DFT results

When Mg2Sc6O in Fm-3m is calculated with PBEsol, the bulk modulus is 66 GPa. We ran PET-OMat-S (machine-learned potential) on Mo2Ru2CN in Pm and found that its volume is 12 Å³ per atom. We ran rSCAN on MgNbSb in P4/nmm and found that its formation energy is -0.4 eV per atom. We ran MACE-MPA-0 (machine-learned potential) on TiRhAs in F-43m and found that its volume is 17 Å³ per atom. Experiment gives TiRhAs (Pnma) a volume of 14.88 Å³/atom (diffraction).